DFT results

- Zn2Ga2S5 (P-3m1): r²SCAN computed band gap 0.3 eV
- cubic CsKTeCl₆ (F4̄3m), +2% [110] uniaxial strain, lateral dimensions fixed: GGA-PBEsol computed band gap 2.6 eV
- fluorite-type CoSi2 (Fm-3m), at 5 GPa: LDA (VWN) computed band gap 0.0 eV
- trigonal Pb₄AlGa₃Si₄H₄ (P3m1): r²SCAN computed band gap 0.0 eV
- trigonal Cd₂AsBr (P3m1), (0001)-plane biaxial strain: -0.5%: HSE computed band gap 0.0 eV
- trigonal GaBP₂ (P3m1): GW (G0W0 from PBE) computed band gap 1.1 eV
- cubic SrSnSe₂ (Fd3̄m): PBE0@PBE computed band gap 2.7 eV
- monoclinic Zn₄TeSSe₂ (Pm): GGA-PBEsol computed band gap 0.7 eV
- hexagonal WMoTe₄ (P6̄m2): rVV10 computed band gap 0.7 eV
- Si4Ge3Sn (Pm): GGA-PBE (remark: doubtful: so small a gap may close between the k-points) computed band gap 0.1 eV
- wurtzite GaN (P6₃mc), P = 12 GPa: HSE06@PBE computed band gap 3.7 eV [lab value: GaN (wurtzite, P63mc) at ambient pressure: band gap = 3.42 eV]
- 4H-SiC: HSE computed band gap 3.2 eV [lab value: band gap = 3.1 eV (4H, 298 K)]
- trigonal GaAl₂As₃ (P3m1), lattice parameters set to GaAl₂P₃ values: GGA-PBE computed band gap 1.2 eV
- trigonal AlBNP (P3m1): r²SCAN+rVV10 computed band gap 0.0 eV
- rhombohedral Ru₄Ge₃Si (R3), (112̄0)-plane biaxial strain: -1%: HSE (remark: doubtful: the step to a band edge, which was taken from another method's bands, may not hold here) computed band gap 0.5 eV
- RhAg2Cu2Al5 (Cm): GGA-PBE computed band gap 0.0 eV
- rhombohedral GaAlN₂ (R3m): GGA-PBEsol computed band gap 2.6 eV
- orthorhombic MgHgH₃F (Amm2): HSE06+D3(BJ) computed band gap 1.2 eV
- hexagonal-diamond Ge, (0001)-plane biaxial strain: +0.75%: HSE computed band gap 0.2 eV
- orthorhombic SiS₂: HSE06@PBE computed band gap 3.7 eV
- Ba2ZrTiO6 (P4/mmm), at 6 GPa: PW91 computed band gap 1.8 eV [lab value: Ba2ZrTiO6 (alloy, Pm-3m) at ambient pressure: band gap = 3.3 eV (diffuse reflectance)]
- trigonal TlGaPAs (P3m1): GGA-PBEsol computed band gap 0.0 eV
- 3R-WSe2 (R3m): rev-vdW-DF2 computed band gap 1.0 eV [lab value: WSe2 (2H, P63/mmc): band gap = 1.2 eV]
- ideal beta-cristobalite GeO₂: HSEsol computed band gap 4.8 eV [lab value: GeO2 (amorphous): optical gap = 5.63 eV]